Calculated properties

Within PBE+D3, normal spinel MgAl2O4 is found to have a unit cell dimension a of 8.112 Å. Experimentally, it has a = 8.083 Å (face-centred cubic).
Within PET-OMat (a learned potential that was trained on PBE), at its own relaxed structure and not DFT's, tetragonal BaC2 is found to have a formation energy of 0.08 eV/atom. Experimentally, it has a formation enthalpy of -17.7 kcal/mol (298 K).
CoSn-type RhPb was studied in revTPSS, where its atomic volume equals 20.6 Å³ per atom. Measurements on RhPb (P6/mmm) find a volume of 20.61 Å³/atom (diffraction).
orthorhombic Sr4V2O4(Se2O5)(SeO3)4 [Fdd2, #43] (single point on the r2SCAN geometry) was studied in r2SCAN with independent particles and HSE06's gap, where absorption reaches 1 per μm, where its calculated optical bandgap equals 4.18 eV. Measurements on it find a band gap of 2.66 eV (powder, UV-vis diffuse reflectance).
monoclinic potassium copper gallium selenide (K2CuGa3Se6) [C2/c, #15] was studied in r2SCANh, where its calculated Eg equals 2.28 eV.
B27 FeB was studied in r2SCANh, where its unit cell dimension a equals 5.520 Å, its lattice parameter b equals 2.931 Å and its c equals 4.141 Å. In experiments on it, a = 5.502, b = 2.948, c = 4.06 Å (300 K, diffraction, on the paper's own axes).
Within PBEsol, monoclinic strontium gallium oxide (SrGa2O4) [P21/c, #14] (remark: of the electrons alone, at long wavelengths) is found to have a refractive index n of 1.86 and a birefringence of 0.0443.
monoclinic Ga2S3 was studied in r2SCAN (remark: the highest of several in any direction), where its LO phonon frequency at Γ equals 431 cm^-1. Experiment gives Ga2S3 (γ, F-43m) a zone-centre LO phonon of 10.8 THz (298 K, infrared reflectivity).
Within LAK, Mg3Sb2 [P-3m1] is found to have an atomic volume of 26.9 Å³ per atom. In experiments on it, the volume is 26.18 Å³/atom (diffraction).
tetragonal TmNi2B2C [I4/mmm, #139] was studied in RPBE (remark: 4f moments left out), where its magnetic moment per atom equals 0.00 μB per atom.
Within RPBE, C15 HfCo2 [Fd-3m] is found to have a magnetic moment per atom of 0.50 μB per atom.
Within HSE06+D3, bixbyite Lu2O3 is found to have a formation energy of -3.76 eV/atom. Measurements on it find a formation enthalpy of -1878 kJ/mol (powder, 298 K, combustion calorimetry).
zinc-blende ZnS [F-43m] was studied in vdW-DF2, where its atomic volume equals 21.7 Å³ per atom. Experiment gives it a volume of 19.84 Å³/atom (diffraction).
Nb2CAs MAX phase was studied in B3LYP, where its modulus of elasticity in shear (isotropic) equals 133 GPa, its E (polycrystalline average) equals 328 GPa, its aggregate Poisson's ratio equals 0.235, its second-order elastic constant C11 equals 352 GPa, its second-order elastic constant C12 equals 112 GPa and its second-order elastic constant C13 equals 139 GPa.
MnP-type NiSi was studied in OFR2, where its K0 equals 180 GPa. Measurements on it find a bulk modulus of 165 GPa (powder, 300 K, synchrotron X-ray diffraction in a diamond anvil cell).
NaCl-type CaSe (r2SCAN+rVV10 optimized structure) was studied in QSGW, where its calculated Eg equals 4.53 eV. Measurements on it find a band gap of 3.85 eV.
cyclohexasulfur (S) was studied in PBE0 (remark: it relaxed far from the starting structure), where its unit cell dimension a equals 11.096 Å and its c equals 5.555 Å. In experiments on it, a = 10.818, c = 4.28 Å.
Within r2SCAN, cubic AlSb is found to have a modulus of elasticity in shear (isotropic) of 32.6 GPa, an E (polycrystalline average) of 81.8 GPa, an aggregate Poisson's ratio of 0.255, a second-order elastic constant C11 of 86.2 GPa, a second-order elastic constant C12 of 40.5 GPa and a second-order elastic constant C13 of 40.5 GPa. Experiment gives it a shear modulus of 32.5 GPa (isotropic average), a Young's modulus of 79.4 GPa (zincblende, isotropic polycrystal average), a Poisson's ratio of 0.33 (zincblende), a C11 of 88 GPa and a C12 of 43.41 GPa (single crystal, 298 K).
CaWO4 [I41/a] was studied in r2SCANh, where its calculated minimum direct band gap equals 5.53 eV.
Within r2SCANh, tetragonal vanadium molybdenum oxide (VMoO5) [P4/n, #85] (remark: in its own antiferromagnetic order) is found to have a magnetic moment per atom of 0.00 μB per atom.
Within PBE0, cubic Ni2NbSn intermetallic [Fm-3m, #225] is found to have a Debye characteristic temperature of 346 K. In experiments on it, the Debye temperature is 206 K (calorimetric, low-temperature specific heat).
Within vdW-DF3-opt2, rhombohedral YFe3 intermetallic [R-3m, #166] is found to have a formation energy of -0.09 eV/atom.
rock-salt CaO [Fm-3m] was studied in PBE0, where its highest Γ-point phonon frequency including LO-TO splitting equals 571 cm^-1 and its LO phonon frequency at Γ equals 571 cm^-1. In experiments on it, the zone-centre LO phonon is 577 cm⁻¹.
orthorhombic PrPt intermetallic [Pnma, #62] was studied in PBE, where its unit cell dimension a equals 7.450 Å, its lattice parameter b equals 4.633 Å and its c equals 5.788 Å.
spinel MnCr2S4 was studied in PBE, where its vL equals 5.77 km/s, its vT equals 3.04 km/s and its Debye characteristic temperature equals 384 K.
Within PBE0, zinc-blende BeSe [F-43m] is found to have a calculated minimum direct band gap of 6.11 eV. Experimentally, it has a smallest direct gap of 5.5 eV (zincblende, direct gap at zone centre).
Within PBE0, rutile MnF2 [P42/mnm] (on the r2SCAN+U structure) is found to have a calculated minimum direct band gap of 5.60 eV. Experimentally, MnF2 (P42/mnm) has a band gap of 9.0 eV (rutile).
Within HISS, CdI2-type GeI2 [P-3m1, #164] (r2SCAN+rVV10 optimized structure) is found to have a calculated minimum direct band gap of 2.89 eV. As measured, GeI2 (P-3m1) has a band gap of 2.59 eV (optical measurement).
Within vdW-DF2, full-Heusler Ni2HfSn [Fm-3m] is found to have a formation energy of -0.33 eV/atom.
Within CAM-B3LYP, CsPbI2Br [Pnma] (on the r2SCAN+rVV10 structure) is found to have a calculated minimum direct band gap of 4.74 eV.
cubic BSb was studied in r2SCAN+D3, where its unit cell dimension a equals 5.226 Å.
L12 Mn3Ir [Pm-3m] was studied in r2SCAN+D3, where its atomic volume equals 13.7 Å³ per atom.